compound; space group; case; theory; remark; highest optical phonon frequency at Γ [cm⁻¹]; measured
Ge2 Nb1 V2 Zr1; #99; -; HSEsol; without LO-TO splitting; 352; -
Ge1 O6 Si1 Sn1; #149; -; SevenNet-l3i5 (machine-learned potential); without LO-TO splitting; 718; -
Cs1 In1 S2; #119; -; r²SCAN; without LO-TO splitting; 287; -
BaPtAl6; P4/mmm; -; SOGGA; without LO-TO splitting; 388; -
Fe1 Mn1; #221; -; HSE06; "doubtful; without LO-TO splitting"; 237; -
InGaAl4P6; P3m1; -; r²SCAN; without LO-TO splitting; 479; -
C1 Cd1 N2; #166; -; r2SCAN+D3(BJ)-ATM; without LO-TO splitting; 2049; -
Sr2Mg3O5; Immm; +1.6% uniaxial strain along [001]; HISS; without LO-TO splitting; 605; -
infinite-layer SrCuO2; P4/mmm; +2.25% uniaxial strain along [100], other dimensions held; HSE06; without LO-TO splitting; 503; unstrained SrCuO2 (Cmcm): highest zone-centre phonon 580 cm⁻¹ (single crystal, polarized far-infrared reflectivity fit)
D03-ordered Fe3Al; -; biaxial ε∥ = -1%, (001) plane; PBEsol; without LO-TO splitting; 373; -
As4 Ga2 In3 Sb1; #160; P = 4.5 GPa; PBEsol; without LO-TO splitting; 272; -
Ge1 Si1 W1; #107; -; HISS; without LO-TO splitting; 405; -